Computed values

We ran DFT-PBEsol on ordered Si3.5Ge1.5C2 (R3m) (at 3 GPa) and found that its DOS near EF (about ±0.4 eV) is 0.237 states/eV per atom.
We ran DFT (LDA) on HfTa3Si4 (Pmmn) and found that its DOS near EF (about ±0.4 eV) is 0.431 states/eV per atom.
We ran DFT-r2SCAN on ordered Zr0.5Ti0.5SnTe4 (P2/m) and found that its DOS near EF (about ±0.4 eV) is 0.468 states/eV per atom.
We ran DFT-PBE on Co3Pd2 (I4/mmm) (spins ferromagnetic) and found that its DOS near EF (about ±0.4 eV) is 1.050 states/eV per atom, its spin polarization near the Fermi level is -66.43 % and its highest spin moment of any atom is 1.919 μ_B.
We ran DFT-PBEsol on CoNiO2 (P2/m) (remark: doubtful) and found that its DOS near EF (about ±0.4 eV) is 0.881 states/eV per atom.
We ran DFT-PBEsol on NbSn3O8 (R-3m) (at 2.5 GPa) (remark: doubtful: the average over energy may be far from the value at the Fermi level itself, and can even change the other way) and found that its DOS near EF (about ±0.4 eV) is 0.226 states/eV per atom.
We ran SCAN on Ni3B (Pnma) (at 3 GPa) and found that its DOS near EF (about ±0.4 eV) is 0.830 states/eV per atom.
When Co6Ir (P-3m1) is calculated with DFT-PBEsol, the DOS near EF (about ±0.4 eV) is 1.077 states/eV per atom, the spin polarization near the Fermi level is -29.30 % and the highest spin moment of any atom is 1.620 μ_B.
We ran DFT-PBEsol on RuTa3O8 (Cm) (at 6 GPa) and found that its DOS near EF (about ±0.4 eV) is 0.148 states/eV per atom.
We ran DFT-r2SCAN on IrCo3Si8 (R-3m) (at 7.5 GPa) and found that its DOS near EF (about ±0.4 eV) is 0.291 states/eV per atom.
We ran DFT-r2SCAN on HfZrN2 (C2/m) and found that its DOS near EF (about ±0.4 eV) is 0.301 states/eV per atom.
We ran DFT-r2SCAN on V2S3Te (P3m1) and found that its DOS near EF (about ±0.4 eV) is 0.333 states/eV per atom, its spin polarization near the Fermi level is -31.50 % and its highest spin moment of any atom is 0.988 μ_B.
When TaNbW2S8 (Pm) is calculated with DFT-r2SCAN, the DOS near EF (about ±0.4 eV) is 0.499 states/eV per atom.
When LaRu4P12 (Im-3) is calculated with DFT-r2SCAN, the DOS near EF (about ±0.4 eV) is 0.174 states/eV per atom.
We ran GFN1-xTB (tight binding) on SbB5N6 (Amm2) (on the lattice of AlB5N6) (remark: doubtful: it relaxed to a cell whose proportions differ from the given one's by over 8%) and found that its DOS near EF (about ±0.4 eV) is 0.334 states/eV per atom.
When spinel NiCo2S4 (+0.8% uniaxial strain along [110]) is calculated with DFT-PBEsol, the DOS near EF (about ±0.4 eV) is 0.519 states/eV per atom, the total energy per atom referenced to zero strain is 0.369 meV atom⁻¹ and the uniaxial stress (+ tensile, − compressive) is 1.192 GPa.
We ran DFT (LDA) on Ta3Nb2VN6 (P3) (-1.2% biaxial strain in the (0001) plane) and found that its DOS near EF (about ±0.4 eV) is 0.160 states/eV per atom.
We ran DFT-PBEsol on NiIrCo (P3m1) (+1.5% shear strain between [0001] and [11-20]) (remark: doubtful) and found that its DOS near EF (about ±0.4 eV) is 1.406 states/eV per atom, its highest spin moment of any atom is 1.604 μ_B, its total energy per atom referenced to zero strain is 1.022 meV atom⁻¹ and its σ_shear is 1.825 GPa.
When VTaC2 (P-6) is calculated with DFT-PBEsol (remark: doubtful: the average over energy may be far from the value at the Fermi level itself, and can even change the other way), the DOS near EF (about ±0.4 eV) is 0.531 states/eV per atom.
We ran revTPSS on Ta2CN (Pmmn) and found that its DOS near EF (about ±0.4 eV) is 0.361 states/eV per atom.
We ran DFT-PBEsol on Fe2CoNi (P4mm) (+1.5% uniaxial strain along [100], other dimensions held) and found that its DOS near EF (about ±0.4 eV) is 1.071 states/eV per atom, its spin polarization near the Fermi level is -34.14 %, its highest spin moment of any atom is 2.613 μ_B and its uniaxial stress (+ tensile, − compressive) is 4.302 GPa.
When MnRu3 (P4/mmm) is calculated with DFT-PBE, the DOS near EF (about ±0.4 eV) is 1.062 states/eV per atom and the highest spin moment of any atom is 2.553 μ_B.
We ran PBE+rVV10L on Ti3WSi8 (Amm2) (+2% uniaxial strain along [100]) and found that its DOS near EF (about ±0.4 eV) is 0.426 states/eV per atom.
When Mn2IrCu (C2/m) is calculated with revPBE (remark: doubtful: the average over energy may be far from the value at the Fermi level itself, and can even change the other way), the DOS near EF (about ±0.4 eV) is 0.999 states/eV per atom.
In experiments on unstrained NbMnP (orthorhombic Pnma), the ordered moment is 1.2 μB (for Mn, earlier magnetic structure determination). When NbMnP (Pnma) (-3% uniaxial strain along [010], other dimensions held) is calculated with DFT-PBE, the DOS near EF (about ±0.4 eV) is 0.768 states/eV per atom, the spin polarization near the Fermi level is -41.73 %, the highest spin moment of any atom is 1.157 μ_B and the uniaxial stress (+ tensile, − compressive) is -9.438 GPa.
When RhCo (P-3m1) (+1% uniaxial strain along [11-20]) is calculated with DFT-PBE, the DOS near EF (about ±0.4 eV) is 1.254 states/eV per atom, the highest spin moment of any atom is 1.820 μ_B, the total energy per atom referenced to zero strain is 1.180 meV atom⁻¹ and the uniaxial stress (+ tensile, − compressive) is 2.985 GPa.
We ran SCAN on ordered WGe0.6Si1.4 (Fmm2) (+0.75% biaxial strain in the (001) plane) and found that its DOS near EF (about ±0.4 eV) is 0.136 states/eV per atom.
When Cd3S2Te (C2/m) (+0.75% shear strain between [010] and [100]) is calculated with DFT-PBEsol, the DOS near EF (about ±0.4 eV) is 0.151 states/eV per atom, the total energy per atom referenced to zero strain is 0.107 meV atom⁻¹ and the σ_shear is 0.206 GPa.
We ran DFT-PBEsol on NbWO4 (Pmn21) (+3.6% biaxial strain in the (001) plane, other dimensions held) and found that its DOS near EF (about ±0.4 eV) is 0.480 states/eV per atom.
When Zr2Nb6C3N5 (P3m1) (-1.5% biaxial strain in the (0001) plane) is calculated with DFT-PBE, the DOS near EF (about ±0.4 eV) is 0.496 states/eV per atom, the total energy per atom referenced to zero strain is 8.367 meV atom⁻¹ and the direction-averaged in-plane stress σip (positive for tension) is -7.846 GPa.
When ordered SnS1.25Se0.75 (Pm) (on the lattice of Mo4S5Se3) is calculated with vdW-DF-cx, the DOS near EF (about ±0.4 eV) is 0.361 states/eV per atom.
We ran PBE+D3(BJ) on WMo2ReS8 (Pmm2) (-1.5% uniaxial strain along [001]) (remark: doubtful: the average over energy may be far from the value at the Fermi level itself, and can even change the other way) and found that its DOS near EF (about ±0.4 eV) is 0.241 states/eV per atom.